First-principles data

HgZn5S4Se2 (Cm, No. 8) by SevenNet-0+D3(BJ) (machine-learned potential) => shear modulus (Hill average) 22.42 GPa, Young's modulus (Hill average) 60.52 GPa, Poisson's ratio (Hill average) 0.349, longitudinal speed of sound in a polycrystal 4.301 km/s, transverse speed of sound in a polycrystal 2.069 km/s, elastic Debye temperature 249.1 K
rhombohedral tungsten disulfide, +2% uniaxial strain along [0001] by GFN1-xTB (tight binding) => hole mass (harmonic mean over directions) 0.683 m_e, energy relative to the unstrained cell 1.397 meV/atom, uniaxial stress, positive in tension 1.231 GPa [observed: WS2 (single-layer 2H, P63/mmc): hole mass = 0.45 m_e (monolayer, doped, 85 K, ARPES)]
Ge3As4 (I-43d, No. 220) by r2SCAN (remark: without LO-TO splitting) => highest zone-center phonon frequency 267 cm⁻¹
ZrTi3NbN5 (I4mm, No. 107) by PET-OMat-S (machine-learned potential) => volume 10 Å³ per atom
RbBr (rubidium bromide) (Pm-3m, No. 221) by HSE06@PBE => calculated band gap 5.7 eV [observed: RbBr (Fm-3m): band gap = 7.2 eV]
Cs3Rb2Br2I3 (I4/mmm, No. 139), +1.6% uniaxial strain along [001] by PBE => mean electron effective mass 0.35 electron masses
BaTiO3 (barium titanate) (Amm2, No. 38), +1.5% uniaxial strain along [001], other dimensions held by r2SCAN => calculated smallest direct gap 3.165 eV [observed: unstrained BaTiO3 (tetragonal, P4mm): smallest direct gap = 3.05 eV (single crystal, 298 K, from k^2 extrapolation, optical absorption edge)]
ordered NaBr0.25Cl0.75 (Pm-3m, No. 221), +4.5% biaxial strain in the (001) plane, other dimensions held by PBEsol => calculated smallest direct gap 4.453 eV
ordered In0.25Ga0.75P (R3m, No. 160), +1.6% biaxial strain in the (11-20) plane by PBEsol => strain normal to the (11-20) plane -0.875 %
YNdO3 (P3m1, No. 156), at 4 GPa by PBE => lattice constant a 3.714 Å, lattice constant c 5.909 Å, density 6.614 g/cm³, mean distance to the nearest neighbour 2.307 Å, shortest distance from Y to its first shell of neighbours 2.210 Å, longest distance from Y to its first shell of neighbours 2.268 Å
NbW2MoS8 (P3m1, No. 156) by optB88-vdW => formation energy -1.1 eV per atom
CuPF4 (R-3m, No. 166) by LDA => formation energy -1.5 eV per atom